{"compound": "Au4 Cu2 Li1 Zn2", "space_group": "C2/m", "method": "vdW-DF3-opt1", "mean atomic volume [Å^3/atom]": 14.7}
{"compound": "Co4 Mo4 Rh3 Ru5", "space_group": "Fmm2", "method": "GGA-PBEsol", "mean atomic volume [Å^3/atom]": 13.0}
{"compound": "Ag2Pt3Cu3", "space_group": "R-3m", "method": "BEEF-vdW", "mean atomic volume [Å^3/atom]": 15.3}
{"compound": "Ge1 O4 Ra2", "space_group": "I4/mmm", "method": "r2SCAN meta-GGA", "mean atomic volume [Å^3/atom]": 16.0}
{"compound": "Ag2 Co1 Cu1", "space_group": "R3m", "method": "r2SCAN meta-GGA", "mean atomic volume [Å^3/atom]": 14.5}
{"compound": "Ag3 Sc3 Se2 Te4", "space_group": "C2/m", "method": "GGA-PBEsol", "mean atomic volume [Å^3/atom]": 23.7}
{"compound": "Mg1 Pd2 Sc3", "space_group": "P4/mmm", "method": "MACE-MPA-0 (machine-learned potential)", "mean atomic volume [Å^3/atom]": 19.7}
{"compound": "Co1 Cu2 Ni1", "space_group": "R-3m", "method": "GGA-PBEsol", "mean atomic volume [Å^3/atom]": 10.8}
{"compound": "Cd2 Mg1 Y2 Zn2", "space_group": "C2/m", "method": "PET-MAD-S 1.6 (machine-learned potential)", "mean atomic volume [Å^3/atom]": 22.1}
{"compound": "Cl1 O3 Pb1 V1", "space_group": "Pnma", "method": "r2SCAN+rVV10", "mean atomic volume [Å^3/atom]": 15.6}
{"compound": "As1 Sb3 Se6", "space_group": "P2₁/m", "method": "rVV10", "mean atomic volume [Å^3/atom]": 28.9}
{"compound": "Mg3Zn3Se5O", "space_group": "R32", "method": "GGA-PBEsol", "mean atomic volume [Å^3/atom]": 21.4}
{"compound": "Cs1 La1 S2", "space_group": "R-3m", "method": "PET-OMAD-S (machine-learned potential)", "mean atomic volume [Å^3/atom]": 31.4}
{"compound": "Pt3 Rh1 V2", "space_group": "Pmm2", "method": "GGA-PBEsol", "mean atomic volume [Å^3/atom]": 14.0}
{"compound": "P1 Sb2 Y3", "space_group": "I4/mmm", "method": "r2SCAN meta-GGA", "mean atomic volume [Å^3/atom]": 27.6}
{"compound": "La2 Ni4 P3", "space_group": "I-4m2", "method": "GGA-PBEsol", "mean atomic volume [Å^3/atom]": 15.9}
{"compound": "W2OsTe4", "space_group": "P-1", "method": "GGA-PBEsol", "mean atomic volume [Å^3/atom]": 24.8}
{"compound": "stannite Ag₂CdGeSe₄", "method": "HSE06 hybrid DFT", "mean atomic volume [Å^3/atom]": 26.7}
{"compound": "Zn₂SiO₄ phase II", "method": "rigid-ion Morse (force field)", "mean atomic volume [Å^3/atom]": 11.3, "measured": "Zn2SiO4 (R-3): volume 12.42 Å³/atom (diffraction)"}
{"compound": "Ta3Mo", "space_group": "Fm-3m", "method": "EAM (force field)", "mean atomic volume [Å^3/atom]": 17.3}
{"compound": "Ir5 Mg1 W4", "space_group": "P4/mmm", "method": "r2SCAN meta-GGA", "mean atomic volume [Å^3/atom]": 14.9}
{"compound": "Co3 Fe1 Ni12", "space_group": "Amm2", "method": "GGA-PBEsol", "mean atomic volume [Å^3/atom]": 10.5}
{"compound": "Li2CdSiSe2STe", "space_group": "Cm", "method": "GGA-PBEsol", "mean atomic volume [Å^3/atom]": 23.9}
{"compound": "C3 Mo1 N1 Ti3", "space_group": "R3m", "method": "PET-OMat-S (machine-learned potential)", "mean atomic volume [Å^3/atom]": 10.1}